PET-MAD-S 1.6 (machine-learned potential) predicts that triclinic AgGeF6 [P-1] has a volume of 13.1 Å³/atom.

rSCAN gives orthorhombic GaAlPAs [Pmm2] (uniaxial strain ε = -0.8% along [010]) a volume of 21.6 Å³/atom.

GGA-PBE predicts that monoclinic ordered Ga1.5Al0.5O3 [Cm] (at 8 gigapascals) has a volume of 10.2 Å³/atom.

GGA-PBEsol gives tetragonal Na2LaNdO4 [I-4m2] (uniaxial strain ε = +3% along [110]) a lattice constant a of 4.791 Å, a lattice constant c of 10.86 Å, a density of 5.239 g/cm³, a mean distance to the nearest neighbour of 2.387 Å, a shortest distance from O to its first shell of neighbours of 2.336 Å and a longest distance from O to its first shell of neighbours of 2.425 Å.

Experimentally, LiNbO3 (R3c) has a volume of 10.62 Å³/atom (293 K, diffraction). PET-OMAD-S (machine-learned potential) predicts that ferroelectric LiNbO3 [R3c] has a volume of 10.5 Å³/atom.

PBE+D3(BJ) gives HgZnS2 [P3m1] a hole mass (harmonic mean over directions) of 0.233 m_e, a shear modulus (Hill average) of 17.70 GPa, a Young's modulus (Hill average) of 48.63 GPa, an elastic constant C11 of 79.78 GPa and an elastic constant C12 of 51.83 GPa.

GGA-PBE predicts that trigonal CoZn5O6 [P3m1] (remark: doubtful) has a density of states within about 0.4 eV of the Fermi level of 0.107 states/eV per atom and a spin polarisation near the Fermi level of -79.00 %.

DFT-LDA gives TiTaC2 [R-3m] (+1.8% shear strain between [11-20] and [0001]) a density of states within about 0.2 eV of the Fermi level of 0.295 states/eV per atom and a mean Fermi velocity of 6.769 10⁵ m/s.

GGA-PBEsol gives RuRhCo6 [Pmm2] a volume of 11.2 Å³/atom.

PET-OMAD-S (machine-learned potential) predicts that trigonal InGa2Sb3 [P3m1] has a lowest optical phonon at the zone centre (negative if imaginary) of 31.22 cm⁻¹.

Measurements on AlSb (F-43m) find a highest zone-centre phonon of 319 cm⁻¹ (infrared reststrahlen reflectivity). GGA-PBEsol gives wurtzite aluminium antimonide (remark: without LO-TO splitting) a highest zone-center phonon of 319 cm-1.

r²SCAN predicts that monoclinic ordered Sn0.25Si0.25Ge0.5 [Cm] (+1% biaxial strain parallel to (001)) has a lattice constant a of 13.77 Å, a lattice constant b of 4.156 Å, a lattice constant c of 7.116 Å, a density of 4.842 g/cm³, a mean distance to the nearest neighbour of 2.469 Å and a shortest distance from Si to its first shell of neighbours of 2.395 Å.